TlBiSeTe (11-20) surface (space group R3m), 4.4 Å film / optB88-vdW / electron affinity 3.61 eV
ordered Sn<sub>0.5</sub>Si<sub>0.125</sub>Ge<sub>0.375</sub> (space group Pm), neutral point defect Va<sub>Ge</sub> (site 3 of 3), 32-atom cell / GGA-PBEsol / density of states within about 0.4 eV of the Fermi level 0.263 states/eV per atom
ordered Hf<sub>0.5</sub>Zr<sub>0.5</sub>C (space group P4/mmm) / r2SCAN+SOC / formation energy -1.10 eV/atom
BiSeCl (bismuth selenochloride) (space group Pnma) / revPBE+D3(BJ) / calculated widest gap near the Fermi level 1.637 eV / calculated gap between filled and empty levels 1.637 eV
SnSi<sub>5</sub> (010) surface (space group Imm2), 17.8 Å film, hydrogen-capped / PET-OMat-S (machine-learned potential) / surface energy relative to the bulk and H2 molecules 0.092 J/m²
ordered Mg<sub>0.5</sub>Zn<sub>0.5</sub>O (space group Cm), neutral point defect Va<sub>Zn</sub> (site 1 of 4), 32-atom cell / r²SCAN / mean outward shift of the defect site's first shell of neighbours 0.213 Å / largest shift of a host atom 0.244 Å
NbSi<sub>5</sub>C<sub>6</sub> (space group P3m1), point defect B<sub>C</sub> (site 3 of 6), 16.7% B / r²SCAN / lattice constant a 3.122 Å / lattice constant c 15.92 Å / mean distance from the doped site to its 4 nearest neighbours 2.079 Å / change in volume per atom 1.945 %
ordered Sn<sub>0.25</sub>Si<sub>0.75</sub>O<sub>2</sub> (space group Immm), neutral point defect Va<sub>Si</sub> (site 1 of 2), 36-atom cell, from the pure elements / r²SCAN / formation energy 14.48 eV
ordered TiSi<sub>0.5</sub>Ge<sub>0.5</sub> (010) surface (space group P2<sub>1</sub>/m), 5.4 Å film / PET-MAD-S 1.6 (machine-learned potential) / surface energy 1.80 J/m2
Co3NiSi8 (space group Pmmm), neutral Si interstitial, 24-atom cell, from the pure elements / GGA-PBEsol / formation energy 3.00 eV
ordered Ga<sub>0.4</sub>Al<sub>0.6</sub> (010) surface (space group Immm), 4.1 Å film / PET-OMAD-S (machine-learned potential) / surface energy 0.83 J/m2
Al2 Ga1 In1 N4 (space group Cm, no. 8) / GGA-PBE / calculated smallest direct gap 1.744 eV
SiGeO4 (space group I-4m2) / r²SCAN / calculated band gap 4.84 eV
ordered K<sub>0.2</sub>Na<sub>0.8</sub>Cl (space group Immm), neutral point defect H<sub>i</sub>, 30-atom cell, from the pure elements / SevenNet-0 (machine-learned potential) / formation energy 2.24 eV
SrCl<sub>2</sub> (strontium chloride) (space group Pnnm), (100) facet, 6.6 Å film / r²SCAN / mean distance to the nearest neighbour 2.823 Å / distance between the film's outermost nuclei 5.556 Å / shortest distance between two atoms 2.813 Å
FeCoB2 (space group Amm2), (010) surface, 8.6 Å film / GGA-PBE / surface energy 3.18 J/m2
MgGeN<sub>2</sub> (magnesium germanium nitride) (space group R-3m), (10-10) facet, 5.1 Å film / GGA-PBE / calculated band gap 0.00 eV; vs observed: MgGeN2 (Pna21): band gap 4.28 eV (film, optical transmittance)
ordered Cd<sub>0.5</sub>Zn<sub>0.5</sub>Te (space group Cm) / SevenNet-0+D3(BJ) (machine-learned potential) / formation energy -0.38 eV/atom
NaYAsBr (space group P4/mmm), neutral point defect Va<sub>Br</sub>, 32-atom cell, from the pure elements / GGA-PBEsol / formation energy 3.87 eV
Ga<sub>4</sub>PAs<sub>2</sub>Sb (010) surface (space group Cm), 10.3 Å film / GGA-PBE / mean distance to the nearest neighbour 2.449 Å / distance between the film's outermost nuclei 9.111 Å / shortest distance between two atoms 2.339 Å
W2GeSi3 (space group Amm2), (010) surface, 4.6 Å film / GGA-PBEsol / work function 4.63 eV
AuPd3In (space group Cm) / PW91 / density of states within about 0.4 eV of the Fermi level 0.583 states/eV per atom
InAl<sub>2</sub>PAs<sub>2</sub> (010) surface (space group Cm), 8.1 Å film / HSE06@PBE / calculated smallest direct gap 2.185 eV
HgBa2CuO4 (space group P4/mmm) / LDA / lattice constant a 3.803 Å / lattice constant c 9.415 Å; vs observed: a = 3.85, c = 9.5 Å